| Compound | Symmetry | System | Method | Remark | Result | experimental value |
|---|---|---|---|---|---|---|
| ordered Hf0.5Ti0.5Si | No. 38 | - | DFT-r2SCAN | - | mass density 7.373 g/cc; ⟨dNN⟩ 2.513 Å; unit-cell parameter a 3.658 Å; cell length b 3.624 Å; c lattice constant 9.600 Å; average nearest-neighbor distance at the 7-coordinate Hf site 2.700 Å | - |
| Ba2HgO2Br2 | No. 12 | - | DFT-HSE06 | - | unit-cell parameter a 12.19 Å; cell length b 4.294 Å; c lattice constant 8.415 Å; mass density 5.904 g/cc; ⟨dNN⟩ 2.577 Å; conventional unit-cell parameter β 121.6 ° | - |
| ordered Mg0.5Zn0.5SiP2 | No. 82 | - | DFT-r2SCAN | - | ΔEf -0.45 eV atom⁻¹ | - |
| K2LiP | No. 160 | - | TASK | doubtful | hole effective mass (harmonic mean over directions) 0.932 m_0 | - |
| marcasite FeS2 | - | +1.5% equibiaxial strain in (001) | DFT-r2SCAN | - | strain energy Es 6.505 meV per atom; mean biaxial stress (tension positive) 5.205 GPa | - |
| YCo2Ag | No. 123 | - | DFT-PBEsol | without LO-TO splitting | ω_max(Γ) 226 cm^-1 | - |
| zinc-blende GaN | - | uniaxial [111] strain of +2.25%, laterally clamped | WC | - | strain energy Es 6.852 meV per atom; σ (uniaxial, tension positive) 8.419 GPa | - |
| In3AlSb2As2 | C2 | at 1.5 GPa | DFT-HSE06 | - | volume per atom 29.3 Å³ per atom | - |
| ordered Ge0.75Si0.25 | No. 160 | +2% equibiaxial strain in (0001) | DFT-PBEsol | doubtful: the gap is so narrow that the bands may be crossed or inverted | computed smallest direct gap 0.186 eV | - |
| ordered SnS0.5SeTe0.5 | No. 156 | - | rVV10 | - | minimum optical phonon frequency ω_min at the Γ point (imaginary modes negative) 23.53 cm^-1 | - |
| Ti4ZnCoN2 | No. 38 | - | DFT (LDA) | doubtful: it includes the strain energy of another functional's geometry | alloy formation enthalpy from the Cmcm parent compounds Ti2ZnN and Ti2CoN -3.802 meV per atom | - |
| Ti2BN | Cmcm | +1.5% shear strain between [100] and [010] | DFT-HSE06 | - | computed bandgap energy 0.00 eV | - |
| KAgPtF6 | No. 149 | - | r2SCAN-L | doubtful | electron band mass 4.94 m_0 | - |
| Ti2CuIn | No. 123 | - | HISS | doubtful | maximum atom-resolved spin moment 0.885 μ_B | - |
| Nb6AlIn2C3 | No. 8 | - | r2SCAN+SOC | doubtful: it includes the strain energy of another functional's geometry | ΔEf -0.57 eV atom⁻¹ | - |
| In3TiAl2Sb6 | No. 25 | - | N12 | - | total magnetic moment per atom 0.08 μB per atom | - |
| MgCd2S2Te | No. 156 | at 1.5 GPa | mBEEF | - | volume per atom 27.0 Å³ per atom | - |
| In2B2PSbAs2 | No. 6 | - | r2SCAN+SOC | - | ΔEf 0.16 eV atom⁻¹ | - |
| SbAlO3 | No. 221 | - | TASK | - | computed smallest direct gap 1.958 eV | - |
| Au2SnIn | No. 225 | - | DFT-PBEsol | - | C13 87.83 GPa; C33 87.79 GPa; C44 -3.14 GPa; in-plane Drude plasma frequency 9.429 eV; free-carrier plasma energy in the c direction 9.423 eV; ρ0λ within the basal plane 7.271 10⁻¹⁶ Ω m² | - |
| Zr2N2Se | No. 164 | - | DFT-r2SCAN | without LO-TO splitting | ω_max(Γ) 573 cm^-1 | - |
| ordered Mg0.5Cd0.5At2 | No. 88 | - | PBEsol+D3(BJ)+SOC | doubtful: it includes the strain energy of another functional's geometry | ΔEf -0.32 eV atom⁻¹ | - |
| Ti2CoH2 | No. 139 | - | DFT-r2SCAN | - | mass density 5.414 g/cc; ⟨dNN⟩ 2.048 Å; unit-cell parameter a 2.968 Å; c lattice constant 10.91 Å; average nearest-neighbor distance at the 8-coordinate Co site 2.593 Å | - |
| fluorite-type PtAl2 | - | - | PET-OMAD-S (machine-learned potential) | - | volume per atom 17.1 Å³ per atom | volume 17.20 Å³/atom (diffraction) |
| rock-salt SrO | No. 225 | +1.2% equibiaxial strain in (110) | rigid-ion Morse (force field) | - | strain energy Es 2.077 meV per atom; mean biaxial stress (tension positive) 1.603 GPa | - |
| SrO2 | No. 63 | uniaxial strain ε = -1% along [100] | DFT-r2SCAN | - | minimum optical phonon frequency ω_min at the Γ point (imaginary modes negative) 89.78 cm^-1; average high-frequency dielectric constant 2.668; static refractive index n(0) averaged over directions 1.633 | - |
| TiW2Ru5Al2 | P4/mmm | - | DFT-PBEsol | - | computed bandgap energy 0.00 eV | - |
| RhNiCuAl3 | No. 38 | - | MACE-MPA-0 (machine-learned potential) | - | ΔEf -0.51 eV atom⁻¹ | - |
| MgC2 | No. 136 | - | DFT (LDA) | without LO-TO splitting | ω_max(Γ) 1979 cm^-1 | - |
| Ag2GaAl2 | No. 164 | - | DFT-PBEsol | - | ρ0λ along c 12.69 10⁻¹⁶ Ω m² | - |
| SrMg2CuGa | No. 107 | fixed SrMg2AuGa cell | DFT-PBEsol | - | ρ0λ along c 11.52 10⁻¹⁶ Ω m² | - |
| Rh3As2 | No. 164 | - | DFT-PBEsol | without LO-TO splitting | ω_max(Γ) 249 cm^-1 | - |